cobalt monoboride (CoB) [Pnma] | hybrid DFT (HSE06) | μ_spin(Co) 0.00 Bohr magnetons
InLa4SbS9 [P4_12_12] | r²SCANh | cell volume per atom 25 Å³ per atom [expt.: volume 24.90 Å³/atom (293 K, diffraction)]
defect chalcopyrite zinc gallium selenide | HSEsol | cell volume per atom 23 Å³ per atom
neodymium(III) telluride (Nd2Te3) [Pnma] | BLYP | lattice constant a 12.562 Å | b lattice parameter 4.521 Å | c-axis lattice parameter 12.471 Å [expt.: a = 12.186, b = 4.387, c = 11.869 Å (153 K, diffraction, on the paper's own axes)]
cubic barium fluoride | vdW-DF-cx | compression modulus 59 GPa [expt.: bulk modulus 58.12 GPa (fluorite, 298 K, adiabatic, pulse superposition)]
dysprosium gallium garnet (Dy3Ga5O12) | r²SCAN+rVV10 | lattice constant a 12.232 Å [expt.: a = 12.307 Å (garnet, 298 K)]
neodymium orthoferrite (NdFeO3) [Pnma] | DFT (r2SCAN) (remark: 4f moments left out) | μ_spin(Fe) 3.80 Bohr magnetons [expt.: ordered moment 4.6 μB (orthorhombic perovskite, for Fe, neutron diffraction)]
CdBiO2Cl [P2_1/m] | BEEF-vdW | lattice constant a 6.448 Å | b lattice parameter 4.284 Å | c-axis lattice parameter 7.683 Å | β 96.14 degrees [expt.: a = 7.588, b = 4.14, c = 6.059 Å (293 K, powder X-ray diffraction, on the paper's own axes)]
ZnSc2S4 [Fd-3m] | rVV10 | E_f -1.7 eV atom⁻¹
Ga2Y [P6/mmm] | r²SCAN+D4 | cell volume per atom 21 Å³ per atom [expt.: volume 21.05 Å³/atom (diffraction)]
barringerite (diiron phosphide) | vdW-DF3-opt2 | cell volume per atom 11 Å³ per atom [expt.: volume 11.42 Å³/atom (85 K, diffraction)]
LBO (lithium triborate), geometry: r2SCAN | G0W0 and the Bethe-Salpeter equation, for the lowest exciton, which may be dark or indirect | calculated optical bandgap 8.57 eV [expt.: band gap 7.78 eV (298 K, direct)]
InTi2C MAX phase | PET-OMAD, harmonic, on a structure that the potential relaxed and DFT didn't (remark: without LO-TO splitting) | highest optical phonon frequency at Γ 652 cm-1
NbAlCa2O6 [P2_1/c] | hybrid DFT (HSE06) | calculated VBM–CBM gap 5.2 eV
AlSc2 [P6_3/mmc] | r²SCAN0 | lattice constant a 4.892 Å | c-axis lattice parameter 6.160 Å [expt.: a = 4.888, c = 6.166 Å (Ni2In type, powder, X-ray diffraction)]
NaSb [P21/c] | PBE+D3 | E_f -0.3 eV atom⁻¹ [expt.: formation enthalpy -66.2 kJ/mol]